Simulation summary

Nb3TeI3Cl4 in P3m1 | r²SCAN+rVV10 shifted to the HSE06 gap | refractive index extrapolated to infinite wavelength 2.74 | clamped-ion dielectric permittivity ε(∞) 7.52 | index of refraction at 589 nm 2.99 | birefringence Δn at long wavelengths 0.453 | optical birefringence at 589 nm 0.224 | direct absorption edge (α = 1 μm⁻¹) 1.59 eV
Sc12Ni6P in Im-3 | r2SCAN | density of states at the Fermi level 0.87 per eV per atom
KNa3Br4 in Cmmm | HSE06 | calculated E_g 5.40 eV
monoclinic CoLa5 in C2/m, No. 12 | r2SCAN | ⟨V_Bader⟩(La) 33.9 Å³ | ⟨V_Bader⟩(Co) 26.8 Å³
La2Au4Al3Si in P-4m2 | r2SCAN | n(La 5d) per atom summed over filled states 2.3 | DOS-weighted average of E − E_F over occupied La 5d states -2.37 eV | n(La 4f) per atom summed over filled states 0.2 | DOS-weighted average of E − E_F over occupied La 4f states -2.00 eV | n(Au 5d) per atom summed over filled states 9.5 | DOS-weighted average of E − E_F over occupied Au 5d states -5.50 eV
monoclinic In2Pt2Pd in C2/c, No. 15 | r2SCAN | small-sphere absorption in water over the 400–700 nm range 21 μm²/μm³ | small-sphere absorption in water over the 700–1350 nm range 5.0 μm²/μm³
monoclinic Cu3O2H2F4 in P21/c, No. 14 | HSE06 | size of the largest magnetic moment inside any copper atomic sphere 0.80 μ_B
monoclinic Zn2Ba2As2O in C2/m, No. 12 | r2SCAN | ⟨q_Bader⟩(Ba) 1.41 e | ⟨q_Bader⟩(Zn) 0.63 e | ⟨q_Bader⟩(As) -1.34 e | ⟨q_Bader⟩(O) -1.39 e
monoclinic PbRb2As2O7 in C2/c, No. 15 | r2SCAN | distance to the convex hull 0.0 meV per atom | energy of cohesion 4.15 eV/atom | crystallographic density D_x 5.00 g/cc | E_form (SOC) -1.625 eV/atom
monoclinic VCl2F2 in P2/c, No. 13 | r²SCAN+U+rVV10 | magnetic moment on the vanadium atom 0.86 μ_B | magnetic moment on the chlorine atom -0.03 μ_B
monoclinic CeLiClF4 in C2/m, No. 12 | r2SCAN | n(Ce 5d) per atom summed over filled states 1.2 | DOS-weighted average of E − E_VBM over occupied Ce 5d states -3.59 eV | n(Ce 4f) per atom summed over filled states 0.8 | DOS-weighted average of E − E_VBM over occupied Ce 4f states -2.36 eV | n(Cl 3p) per atom summed over filled states 5.3 | DOS-weighted average of E − E_VBM over occupied Cl 3p states -0.87 eV
monoclinic Ir2BaP2 in C2/c, No. 15 | r2SCAN | ε_1 at 633 nm 2.9 | imaginary part of the dielectric constant at a wavelength of 633 nm 16
orthorhombic ordered Zr0.5Ti0.5O2 in Cmmm, No. 65 | HSE06 | calculated lowest direct bandgap 3.88 eV | calculated band gap with SOC 3.68 eV [observed: Zr0.5Ti0.5O2 (alloy, Pbcn): band gap 3.65 eV (diffuse reflectance at room temperature)]
HoNiSb2 in P4/nmm | r2SCAN | worst-axis resistivity scaling figure of merit ρ_0 × λ 35.3 ×10⁻¹⁶ Ω m²
monoclinic GaIn2Ag3Se6 in C2, No. 5 | r²SCAN+rVV10 shifted to the HSE06 gap | refractive index extrapolated to infinite wavelength 2.73 | clamped-ion dielectric permittivity ε(∞) 7.46 | index of refraction at 589 nm 2.93 | birefringence Δn at long wavelengths 0.019 | optical birefringence at 589 nm 0.118 | direct absorption edge (α = 1 μm⁻¹) 1.19 eV
hexagonal PtNbGe in P-62m, No. 189 | r2SCAN | Nb-projected spin moment magnitude from a calculation with spin-orbit coupling 0.48 μ_B
tetragonal NiYAs2 in P4/nmm, No. 129 | r2SCAN | single-crystal elastic constant C11 164 GPa | single-crystal elastic constant C12 48.7 GPa | single-crystal elastic constant C13 83.0 GPa | single-crystal elastic constant C33 145 GPa | single-crystal elastic constant C44 51.7 GPa | single-crystal elastic constant C66 44.3 GPa
Zr3Co4Ga2 in C2/m | r2SCAN | single-crystal elastic constant C46 2.8 GPa
NiSnS in P213 | r2SCAN | spectral position of the reflectivity minimum 570 nm | reflectivity at the dip wavelength 46 %
tetragonal Pd3Sc2Ca in P4/mmm, No. 123 | r2SCAN | reflectivity at 450 nm 38 % | reflectivity at 550 nm 47 % | reflectivity at 633 nm 58 % | reflectivity at 650 nm 62 %
orthorhombic Ga3Y2 in Cmcm, No. 63 | r2SCAN | partial DOS of Y 4d states at E_F per eV and Y atom 0.72 | partial DOS of Ga 4s states at E_F per eV and Ga atom 0.012 | partial DOS of Ga 4p states at E_F per eV and Ga atom 0.18
hexagonal In3Rh2Zr3 in P-62m, No. 189 | r2SCAN (remark: metallic, and in good metals electrons carry most of the heat) | Wiedemann–Franz estimate of κ_e at room temperature 26 W m⁻¹ K⁻¹ | Pugh ratio (K/G) 2.14 | longitudinal wave velocity 4.93 km/s | transverse acoustic velocity 2.64 km/s | average sound speed v_avg 2.95 km/s | Debye temperature T_D 324 K | lower limit of lattice thermal conductivity 0.77 W m⁻¹ K⁻¹
monoclinic AuRb6Br2Cl3 in C2/m, No. 12 | r²SCAN+rVV10 | volume 37.5 Å^3/atom
orthorhombic In5Pd2Ba in Immm, No. 71 | r2SCAN | modulus of the palladium nuclear quadrupole coupling e²Qq/h 12.1 MHz | max. NQR freq. (Pd) 3.62 MHz